First-principles data

Q: What does PBE give for FeZr$_{2}$B$_{2}$ (P4/mbm)?
A: The lattice parameter a is 6.072 Å and the c is 3.444 Å.

Task: estimate the PBEsol result for Ni4As3Se5 (R3).
Answer: lattice parameter a 8.184 Å and c 10.07 Å

Task: estimate the r2SCAN result for substitutional Zr on the Y site (ZrY) in Ru$_{2}$YSi$_{2}$ (I4/mmm) (on 1 of 5 sublattice sites).
Answer: lattice parameter a 4.151 Å, c 9.472 Å, ⟨d$_{NN}$⟩ (dopant site, 18-fold coordination) 3.191 Å and relative variation of the volume per atom -1.431 %

When AgP2BiSe6 (R-3) is measured, a = 6.644, c = 39.636 Å (powder X-ray diffraction).
Task: estimate the r²SCAN+D3(BJ) result for AgP2BiSe6 (R-3).
Answer: lattice parameter a 6.662 Å, c 39.96 Å, density ρ 5.531 g/cm^3, mean distance to the closest neighbouring atom 2.325 Å and average spacing between adjacent layers 6.659 Å

Task: estimate the PBEsol result for substitutional B on the C site (BC) in B1 NbC (on 1 of 16 sublattice sites).
Answer: lattice parameter a 4.455 Å, ⟨d$_{NN}$⟩ (dopant site, 6-fold coordination) 2.250 Å and relative variation of the volume per atom 0.524 %

When AlPd5I2 (I4/mmm) is measured, a = 4.034, c = 19.469 Å (tetragonal van der Waals layered, single crystal, 101 K, single-crystal X-ray diffraction) and the density is 8.405 g/cm³ (single crystal, X-ray density, X-ray diffraction).
Task: estimate the PBE+D3(BJ) result for AlPd$_{5}$I$_{2}$ (I4/mmm).
Answer: lattice parameter a 4.009 Å, c 19.41 Å, density ρ 8.653 g/cm^3, mean distance to the closest neighbouring atom 2.699 Å and average spacing between adjacent layers 9.706 Å

Q: What does PBE give for substitutional In on the Si site (InSi) (next to 6 Cu and 3 Sc) in CuScSi (P$\bar{6}$2m) (on 1 of 9 sublattice sites)?
A: The lattice parameter a is 6.453 Å, the c is 4.011 Å, the ⟨d$_{NN}$⟩ (dopant site, 9-fold coordination) is 2.730 Å and the relative variation of the volume per atom is 2.448 %.

In the lab, Al2CdSe4 (Fd-3m) shows a = 10.77 Å (spinel, high-pressure phase, made at 4.5 GPa and 400 C).
Q: What does PBEsol give for spinel Al$_{2}$CdSe$_{4}$?
A: The lattice parameter a is 10.82 Å.

In the lab, Cu (phase not stated) shows a density of 8.96 g/cm³ (cubic).
Q: What does PBE give for hcp Cu?
A: The lattice parameter a is 2.571 Å, the c is 4.195 Å, the density ρ is 8.788 g/cm^3, the mean distance to the closest neighbouring atom is 2.570 Å and the shortest interatomic distance is 2.570 Å.

Task: estimate the PBEsol result for P substituting for Te in a sheet of WTe2 (1 in 24).
Answer: lattice parameter a 3.473 Å, height difference Δz between the highest and lowest atoms 3.812 Å, ⟨d$_{NN}$⟩ (dopant site, 3-fold coordination) 2.437 Å and per-atom area change ΔA/A$_{0}$ -0.866 %

In the lab, InI (Cmcm) shows a = 4.763, b = 12.781, c = 4.909 Å (diffraction, on the paper's own axes) and a density of 5310 kg/m³, or 5.31 g/cm³.
Task: estimate the PBEsol result for InI (Cmcm).
Answer: lattice parameter a 4.744 Å, b lattice parameter 12.46 Å, c 4.690 Å, density ρ 5.791 g/cm^3, mean distance to the closest neighbouring atom 3.206 Å and shortest interatomic distance 3.206 Å

Q: What does r2SCAN give for Mo substituting for Ta in AgTaS3 (Cmcm) (1 in 6)?
A: The lattice parameter a is 3.357 Å, the b lattice parameter is 14.19 Å, the c is 7.757 Å, the ⟨d$_{NN}$⟩ (dopant site, 8-fold coordination) is 2.542 Å and the relative variation of the volume per atom is -0.840 %.

Q: What does PBEsol give for Ti$_{2}$CN (P4/mmm)?
A: The lattice parameter a is 3.004 Å and the c is 4.246 Å.

Q: What does r2SCAN give for substitutional Sn on the Ga site (SnGa) (site 2 of 2) in ordered Ga$_{0.5}$Al$_{0.5}$As (R3m) (25% Sn doping)?
A: The lattice parameter a is 4.032 Å, the c is 40.70 Å, the ⟨d$_{NN}$⟩ (dopant site, 4-fold coordination) is 2.740 Å and the relative variation of the volume per atom is 4.700 %.

Q: What does PBE give for Sb substituting for Mg in MgZnSe2 (R3m) (1 in 7)?
A: The lattice parameter a is 4.148 Å, the c is 20.84 Å, the ⟨d$_{NN}$⟩ (dopant site, 4-fold coordination) is 2.846 Å and the relative variation of the volume per atom is 2.431 %.

Task: estimate the rev-vdW-DF2 result for substitutional O on the N site (ON) (site 1 of 2) in BN (P$\bar{6}$m2) (on 1 of 18 sublattice sites).
Answer: lattice parameter a 2.511 Å, c 6.405 Å, ⟨d$_{NN}$⟩ (dopant site, 3-fold coordination) 1.498 Å and relative variation of the volume per atom -1.076 %

Q: What does PBE give for Be$_{3}$Cd$_{2}$S$_{4}$Te (Cm)?
A: The lattice parameter a is 6.548 Å, the b lattice parameter is 3.781 Å and the c is 16.52 Å.

Q: What does PBE give for SnGeSe2 (R3m)?
A: The lattice parameter a is 4.116 Å, the c is 20.98 Å, the density ρ is 5.653 g/cm^3, the mean distance to the closest neighbouring atom is 2.798 Å and the shortest interatomic distance is 2.733 Å.

Experimentally, PtSi (Pnma) has a = 5.61, b = 3.6, c = 5.95 Å (powder, X-ray diffraction, on the paper's own axes) and a density of 12.4 g/cm³ (orthorhombic, 298 K).
Q: What does PBEsol give for MnP-type PtSi?
A: The lattice parameter a is 5.581 Å, the b lattice parameter is 3.607 Å, the c is 5.942 Å, the density ρ is 12.40 g/cm^3, the mean distance to the closest neighbouring atom is 2.426 Å and the shortest interatomic distance is 2.426 Å.

In the lab, Sn3N4 (γ, spinel, Fd-3m) shows a density of 7.42 g/cm³.
Q: What does PBEsol give for Sn3N4 (I-43d)?
A: The lattice parameter a is 7.428 Å, the density ρ is 6.679 g/cm^3, the mean distance to the closest neighbouring atom is 2.058 Å and the Sn–neighbour distance averaged over the 4 closest atoms is 2.058 Å.

Q: What does r2SCAN give for Cu3Sn (P63/mmc)?
A: The lattice parameter a is 5.536 Å and the c is 4.240 Å.

Q: What does PBE+D3(BJ) give for Bi substituting for Se in SnPtS3Se (P3m1) (under -0.8% of biaxial strain in the (0001) plane (on the ordered crystal's own axes), 1 in 4)?
A: The lattice parameter a is 3.618 Å, the c is 11.38 Å, the ⟨d$_{NN}$⟩ (dopant site, 3-fold coordination) is 3.063 Å and the relative variation of the volume per atom is 2.248 %.

Task: estimate the LDA result for substitutional C on the B site (CB) in TiMgB$_{4}$ (P6/mmm) (25% C doping).
Answer: lattice parameter a 2.905 Å, c 6.871 Å, ⟨d$_{NN}$⟩ (dopant site, 3-fold coordination) 1.677 Å and relative variation of the volume per atom -4.434 %

Task: estimate the PBE result for ordered Hf$_{0.6}$Ti$_{0.4}$N (R$\bar{3}$m).
Answer: lattice parameter a 3.152 Å and c 38.17 Å